Experiment gives GaP (F-43m) a hole mass of 0.6 m_e (cubic). Within LDA, zinc-blende GaP (F-43m) is found to have a hole mass (harmonic mean over directions) of 0.203 m_e.
Within r²SCAN+D3(BJ), Be (P42/mnm) is found to have a density of states within about 0.2 eV of the Fermi level of 0.085 states/eV per atom.
Rb2NaSbI6 (P4/mmm) was studied in PBEsol, where its density equals 3.999 g/cm³, its mean distance to the nearest neighbour equals 3.138 Å, its lattice constant a equals 6.005 Å, its lattice constant c equals 12.40 Å and its mean distance from the Na site to its 6 nearest neighbours equals 3.086 Å.
CdSnSeTe (P4/mmm) was studied in PET-MAD-S 1.6 (machine-learned potential), where its shear modulus (Hill average) equals 25.65 GPa, its Young's modulus (Hill average) equals 65.77 GPa, its elastic constant C11 equals 93.56 GPa, its elastic constant C12 equals 47.14 GPa, its elastic constant C13 equals 21.11 GPa and its elastic constant C33 equals 90.07 GPa.
ordered Hg0.25Zn0.75O (P3m1) was studied in MACE-MPA-0 (machine-learned potential), where its formation energy equals -1.22 eV/atom.
Cd5HgS2Se4 (P3m1) (ε_biax = +0.8% in the (0001) plane) was studied in PBE, where its lattice constant a equals 4.367 Å, its lattice constant c equals 21.07 Å, its density equals 5.450 g/cm³, its mean distance to the nearest neighbour equals 2.638 Å, its shortest distance from Hg to its first shell of neighbours equals 2.638 Å and its longest distance from Hg to its first shell of neighbours equals 2.719 Å.
Within PBE+D3(BJ), FeSbS4 (Cm) (applied [010]–[001] shear of +6.75%) is found to have a magnetic moment of 0.00 μB/atom.
Measurements on PbSe (Fm-3m) find a volume of 28.67 Å³/atom (298 K, diffraction). Within rev-vdW-DF2, PbSe (Cmcm) is found to have a volume of 28.7 Å³/atom.
Within rev-vdW-DF2, PtSiCSn (P3m1) is found to have a density of states within about 0.4 eV of the Fermi level of 0.348 states/eV per atom.
Experimentally, CoFe (Pm-3m) has an ordered moment of 2.9 μB (for Fe). B2 CoFe (Pm-3m) was studied in PBE, where its density of states within about 0.2 eV of the Fermi level equals 0.719 states/eV per atom, its mean Fermi velocity equals 3.852 10⁵ m/s, its spin polarisation near the Fermi level equals -57.44 % and its largest spin moment on one atom equals 2.784 μB.
Mg2TiMnO6 (P4/mmm) was studied in WC (remark: not the ground state; doubtful: it includes the strain energy of another functional's geometry), where its formation energy equals -2.40 eV/atom.
Within PBE+D3(BJ), Ga3TeSe2 (Cm) (ε_biax = -2.4% in the (001) plane) is found to have a hole mass (harmonic mean over directions) of 0.156 m_e, an energy relative to the unstrained cell of 7.316 meV/atom and a mean in-plane stress, positive in tension of -1.838 GPa.
Within r2SCAN, LaVSe2Te2 (P-6m2) (remark: doubtful: it includes the strain energy of another functional's geometry) is found to have a formation energy of -0.89 eV/atom.
Within r2SCAN, HfTaNb4N6 (Pm) (-2.4% uniaxial deformation along [010]) is found to have a volume of 10.7 Å³/atom.
Ga2InB3As6 (R3) (external pressure of 3 GPa) was studied in rev-vdW-DF2, where its density equals 5.676 g/cm³, its mean distance to the nearest neighbour equals 2.084 Å and its mean distance from the As site to its first shell of neighbours equals 2.061 Å.
GeTi2O6 (C2) (fixed HfTi2O6 cell) was studied in PBEsol, where its lowest optical phonon at the zone centre (negative if imaginary) equals 115.7 cm⁻¹, its mean electronic relative permittivity equals 3.303 and its long-wavelength refractive index (mean over directions) equals 1.817.
TaTi2VO8 (Pmmm) was studied in PET-OMat-S (machine-learned potential), where its volume equals 11.1 Å³/atom.
Within PBEsol, Ga4SnO8 (C2/m) is found to have a volume of 11.6 Å³/atom.
WZrTe4 (P21/m) was studied in PBE+D3(BJ), where its volume equals 26.6 Å³/atom.
In the lab, unstrained GaP0.5As0.5 (alloy, F-43m) shows a band gap of 2.0 eV (300 K). ordered GaP0.5As0.5 (Cm) (ε_biax = +3% in the (001) plane) was studied in HSE06@PBE, where its calculated band gap equals 1.06 eV.
As measured, PtSi (Pnma) has a formation enthalpy of -120 kJ/mol, or -0.62 eV/atom (298.15 K). Within MS2, PtSi (Fm-3m) (remark: doubtful: it includes the strain energy of another functional's geometry) is found to have a formation energy of -0.13 eV/atom.
Within LDA, hcp Ag (P63/mmc) (-0.75% biaxial strain in the (0001) plane) is found to have a density of states within about 0.2 eV of the Fermi level of 0.291 states/eV per atom and a mean Fermi velocity of 13.24 10⁵ m/s.
Within GFN1-xTB (tight binding), zinc-blende Si0.5Ge0.5 (applied [110]–[001] shear of +3.6%) is found to have an energy relative to the unstrained cell of 4.617 meV/atom and a shear stress of 1.746 GPa.
Within PBE, AgSn3 (Pm-3m) (applied [001]–[110] shear of +4.5%) is found to have a calculated band gap of 0.00 eV.
In the lab, unstrained CdF2 (cubic fluorite, Fm-3m) shows a band gap of 8.0 eV. Within LDA, fluorite CdF2 (Fm-3m) (-1% biaxial strain in the (111) plane) is found to have a calculated band gap of 2.64 eV.
ReSSe (P-6m2) (on the lattice of WSSe) was studied in LDA, where its magnetic moment equals 0.00 μB/atom.
Within WC, B2AsSb (P-4m2) (+2% equibiaxial strain in (001), other strain components zero) is found to have a lowest optical phonon at the zone centre (negative if imaginary) of 149.2 cm⁻¹.
Within PBEsol, RbMgBi (P4/nmm) is found to have an elastic constant C13 of 11.46 GPa, an elastic constant C33 of 27.69 GPa, an elastic constant C44 of 9.23 GPa, a Poisson's ratio (Hill average) of 0.237, a longitudinal speed of sound in a polycrystal of 2.703 km/s and a transverse speed of sound in a polycrystal of 1.587 km/s.
Measurements on GaSb (zincblende, F-43m) find a shear modulus of 35.4 GPa (isotropic polycrystal average) and a Young's modulus of 88 GPa (isotropic polycrystal average). Within PET-OMat-S (machine-learned potential), wurtzite GaSb (P63mc) is found to have a shear modulus (Hill average) of 27.25 GPa, a Young's modulus (Hill average) of 67.64 GPa, an elastic constant C11 of 82.68 GPa, an elastic constant C12 of 28.59 GPa, an elastic constant C13 of 18.97 GPa and an elastic constant C33 of 93.33 GPa.
rock-salt AlN (+1% uniaxial deformation along [111]) was studied in MEAM (force field), where its energy relative to the unstrained cell equals 1.616 meV/atom and its uniaxial stress, positive in tension equals 6.025 GPa.
A sheet of VSeTe was studied in PBEsol, where its lattice constant a equals 3.408 Å, its mean distance to the nearest neighbour equals 2.540 Å, its height between the outermost atoms equals 3.321 Å, its shortest distance from V to its first shell of neighbours equals 2.462 Å and its longest distance from V to its first shell of neighbours equals 2.695 Å.
Within PBE, CrN (P-6m2) (on the lattice of WN) is found to have a magnetic moment of 0.42 μB/atom.